Computed values

formula; space group; case; theory; remark; mean atomic volume [Å³ per atom]; observed
LaCoGe; P4/nmm; -2.25% biaxial strain in the (001) plane; SevenNet-l3i5 (machine-learned potential); -; 21; unstrained LaCoGe (P4/nmm): volume = 20.60 Å³/atom (diffraction)
Sc4LiCu2Zn; R-3m; -; r2SCAN+SOC; -; 18; -
Zn4S2SeTe; R3m; -; DFT (PBEsol); -; 18; -
LuFe10P2; P4/nmm; -; DFT (PBE); -; 12; -
SrFeSn2Ge; I4mm; -; DFT (r2SCAN); -; 24; -
BaCoC2O6; R-3m; alternating spin-up and spin-down (10-10) planes; DFT (r2SCAN); -; 12; -
Cs2InCl5; P4/mmm; -; vdW-DF2; -; 37; -
LiH3N3C3Se3Cl; R3m; under an applied pressure of 8 GPa; PET-OMat-S+D3(BJ) (machine-learned potential); -; 14; -
Fe7Pt2Co5; P4/mmm; under an applied pressure of 3 GPa; DFT (PBEsol); -; 12; -
L12 TiPd3; -; -; optPBE-vdW; -; 15; volume = 13.94 Å³/atom (diffraction)
VZrPt2S8; P3m1; at 1 GPa; r2SCAN+D3(BJ); -; 19; -
CoNiCu; P3m1; under an applied pressure of 12 GPa; EAM (force field); -; 11; -
tellurite (tellurium(IV) oxide); -; under an applied pressure of 6 GPa; r2SCAN+D3(BJ); -; 13; TeO2 (Pbca) at ambient pressure: volume = 15.36 Å³/atom (diffraction)
WFePt6; P4/mmm; -; MACE-MPA-0 (machine-learned potential); -; 15; -
Sr2FeCuO4; C2/m; at 4.5 GPa; CHGNet 0.3.0 (machine-learned potential); doubtful: it relaxed to a cell whose proportions differ from the given one's by over 8%; 14; -
Cd2MgSe3; Immm; -; DFT (PBEsol); -; 22; -
Ba2ZnHgO4; P2/m; -; SCAN+rVV10; -; 23; -
CrP2Se6; R3; +3% biaxial strain in the (0001) plane; rev-vdW-DF2; -; 25; -
In5Al3P4Sb4; R3m; +1.6% isotropic strain within the (0001) plane; HSEsol; -; 28; -
In3AlAs2Sb2; P3m1; -; DFT (PBEsol); -; 30; -
LaMnO3; R-3; -; DFT (PBEsol); not the ground state; 12; LaMnO3 (Pnma): volume = 12.24 Å³/atom (298 K, diffraction)
C8H10N2O6; P1; ε_[100] = -1.2%, uniaxial; r2SCAN+D3(BJ); -; 9; unstrained C8H10N2O6 (P1): volume = 9.63 Å³/atom (293 K, diffraction)
Rb2TlAs; Amm2; -; DFT (r2SCAN); -; 40; -
AuCu; Pm-3m; +2.4% isotropic strain within the (001) plane; CHGNet 0.3.0 (machine-learned potential); -; 15; unstrained AuCu (P4/mmm): volume = 14.39 Å³/atom (diffraction)
Ga2InPAs2; P3m1; +3% isotropic strain within the (0001) plane; hybrid DFT (HSE06); -; 25; -
Ti4NiAg; P4/mmm; +1% isotropic strain within the (110) plane; EAM (force field); -; 17; -
CuSnSb2; I-42d; +1.5% isotropic strain within the (001) plane; DFT (r2SCAN); -; 30; -
AuCuSb; F-43m; -; DFT (r2SCAN); -; 20; -
TaPtSSe3; P3m1; -; r2SCAN+D3(BJ); -; 22; -
1T-niobium(IV) sulfide; -; ε_[1-100] = +1.2%, uniaxial; rev-vdW-DF2; -; 19; -
orthorhombic Ti3Sn; -; -; DFT (PBEsol); -; 17; -
YMnFeSi2; F222; -; DFT (PBEsol); -; 15; -